We ran DFT (LDA) on Sc$_2$NbVO$_8$ (scandium niobium vanadium oxide) (Amm2, #38) and found that its volume per atom is 13 Å³ per atom.

We ran DFT-r2SCAN on HgZn$_2$SSe$_2$ (Imm2, #44) and found that its volume per atom is 24 Å³ per atom.

We ran PET-MAD-S 1.6 (machine-learned potential) on Ca4MgCdP2As2 (Cm) and found that its volume per atom is 24 Å³ per atom.

When YbHg2 (P6/mmm) is calculated with PET-OMat-S (machine-learned potential), the volume per atom is 24 Å³ per atom. Experimentally, YbHg2 (P-3m1) has a volume of 24.45 Å³/atom (diffraction).

We ran MACE-MPA-0 (machine-learned potential) on BaRhTeO$_6$ (P312, #149) and found that its volume per atom is 16 Å³ per atom.

We ran PET-OMat-S (machine-learned potential) on K$_2$NiO$_2$ (potassium nickel oxide) (I4/mmm, #139) and found that its volume per atom is 21 Å³ per atom. Experimentally, it has a volume of 20.06 Å³/atom (diffraction).

We ran DFT-PBEsol on Al$_2$InGaN$_4$ (aluminum indium gallium nitride) (I-4, #82) and found that its volume per atom is 12 Å³ per atom.

When the Nb-Cr-Fe-Ru compound Nb$_2$CrFeRu$_2$ (C2/m, #12) is calculated with PET-OMat-S (machine-learned potential), the volume per atom is 15 Å³ per atom.

We ran DFT-HSE06 on Cs$_2$PoI$_6$ (Fm-3m, #225) and found that its volume per atom is 49 Å³ per atom. As measured, Cs2PoI6 (Fm-3m) has a volume of 45.52 Å³/atom (diffraction).

When Hf6FeSn2 (P-62m) is calculated with PET-OMat-S (machine-learned potential), the volume per atom is 21 Å³ per atom.

When ZrSn$_2$Se$_3$Te$_3$ (Cm, #8) is calculated with r2SCAN+D3(BJ), the volume per atom is 29 Å³ per atom.

We ran MACE-MPA-0 (machine-learned potential) on Pu2Ni2In (P4/mbm) (remark: not the ground state) and found that its volume per atom is 20 Å³ per atom.

When the V-W compound V$_3$W$_5$ (Im-3m, #229) is calculated with MACE-MPA-0 (machine-learned potential), the volume per atom is 15 Å³ per atom.

When Ba$_2$NiF$_6$ (barium nickel fluoride) (P-3m1, #164) is calculated with WC, the volume per atom is 14 Å³ per atom.

When ilmenite-type ZnGeO$_3$ is calculated with SevenNet-l3i5 (machine-learned potential), the volume per atom is 10 Å³ per atom.

When GeSSe (P2$_1$/c, #14) is calculated with rev-vdW-DF2, the volume per atom is 26 Å³ per atom.

When the Co-Al-Ga compound Co$_2$AlGa$_3$ (Pn-3m, #224) is calculated with BEEF-vdW, the volume per atom is 15 Å³ per atom.

We ran CHGNet 0.3.0 (machine-learned potential) on VGe$_2$O$_6$ (C2/c, #15) and found that its volume per atom is 13 Å³ per atom.

When hexagonal ZnTiO$_3$ is calculated with Hartree-Fock, the volume per atom is 11 Å³ per atom.

When LaSn$_2$O$_6$ (lanthanum tin oxide) (I-42m, #121) is calculated with DFT-PBEsol, the volume per atom is 14 Å³ per atom.

When K$_4$Ag$_2$SbBi (Amm2, #38) is calculated with DFT-PBEsol, the volume per atom is 34 Å³ per atom.

We ran PET-OMat-S (machine-learned potential) on Mn$_2$Al$_2$SiGe (Imma, #74) and found that its volume per atom is 14 Å³ per atom.

We ran GAM on Zn$_2$Lu$_2$AlGaSe$_2$Te$_6$ (P1, #1) and found that its volume per atom is 35 Å³ per atom.

We ran DFT-r2SCAN on rock-salt SnSe and found that its volume per atom is 27 Å³ per atom. In the lab, it shows a volume of 27.27 Å³/atom (diffraction).